Task: estimate the GGA-PBEsol result for Co₂Ni₂SiGe (Pm, no. 6) (uniaxially strained by -0.75% along [001]).
Answer: unit cell dimension a 4.956 Å, unit-cell edge length b 3.720 Å, unit cell dimension c 7.042 Å, mass density 8.594 g/cc, mean distance to the closest neighbouring atom 2.302 Å and shortest center-to-vertex distance in the Co coordination polyhedron 2.228 Å

Q: What does SCAN give for barium stannate (Imma, no. 74)?
A: The mean atomic volume is 14.1 Å³ per atom.
As measured, BaSnO3 (Pm-3m) has a volume of 13.87 Å³/atom (diffraction).

Q: What does GGA-PBE give for ZrCo₆Ge₆ (P6/mmm, no. 191) (shear strain of +6.75% between the [0001] and [11̄00] directions)?
A: The near-Fermi-level density of states (DOS, window half-width ≈ 0.4 eV) is 0.775 states/eV per atom, the strain-induced change in total energy is 16.61 meV per atom and the tangential stress is 5.859 GPa.

Task: estimate the PW91 result for rocksalt vanadium nitride (remark: without LO-TO splitting).
Answer: highest Γ-point phonon frequency 360 cm-1

Task: estimate the r2SCAN+D3(BJ) result for W₃MoSe₂Te₆ (Pm, no. 6) (-1.5% equibiaxial strain in (001)).
Answer: near-Fermi-level density of states (DOS, window half-width ≈ 0.4 eV) 0.221 states/eV per atom, strain-induced change in total energy 6.511 meV per atom and average in-plane stress (tensile positive) -2.912 GPa

Q: What does GFN1-xTB (tight binding) give for a two-dimensional structure of platinum disulfide (both in-plane lattice constants changed by +4%)?
A: The CBM effective mass is 0.79 mₑ.

Q: What does HSE06@PBE give for InGaAl2Se6 (Cm) (+1.2% biaxial strain in the (001) plane)?
A: The calculated energy band gap is 2.06 eV.

Q: What does RPBE give for Ge3Si3N8 (P-6)?
A: The calculated energy band gap is 3.34 eV.

Task: estimate the CHGNet 0.3.0 (machine-learned potential) result for BaCuTiO₄ (I4mm, no. 107) (P = 8 GPa).
Answer: mean atomic volume 12.4 Å³ per atom

Q: What does HSE06@PBE give for Pb₂ZrSnO₆ (R3m, no. 160)?
A: The calculated Eg^dir is 4.111 eV.

Q: What does r²SCAN give for YScInN₃ (C2/m, no. 12) (ordering with C2/m symmetry, 57% of pairs unlike)?
A: The mean atomic volume is 13.0 Å³ per atom.

Task: estimate the r²SCAN result for TiZr3O8 (I4/mmm) (at 6 GPa).
Answer: mean atomic volume 10.3 Å³ per atom